Q: What does LDA (VWN) give for ReSSe (P-3m1, trigonal) (on the lattice of WSSe)?
A: The calculated band gap is 0.00 eV.
When unstrained ReSSe (alloy, P-1) is measured, the optical gap is 1.39 eV (exciton peak in optical absorption).

Task: estimate the PBE+D3(BJ) result for α-Ge3N4 (at 16 GPa).
Answer: calculated smallest direct gap 3.191 eV

Task: estimate the r2SCAN+rVV10 result for Cs2AgTiF6 (Fm-3m, cubic).
Answer: spin polarisation near the Fermi level 99.92 % and largest spin moment on one atom 0.908 μB

Task: estimate the PBE result for Zn5C2Te (P-62m, hexagonal) (-2% biaxial strain in the (0001) plane) (remark: doubtful: the gap is so narrow that the bands may be crossed or inverted).
Answer: calculated smallest direct gap 0.558 eV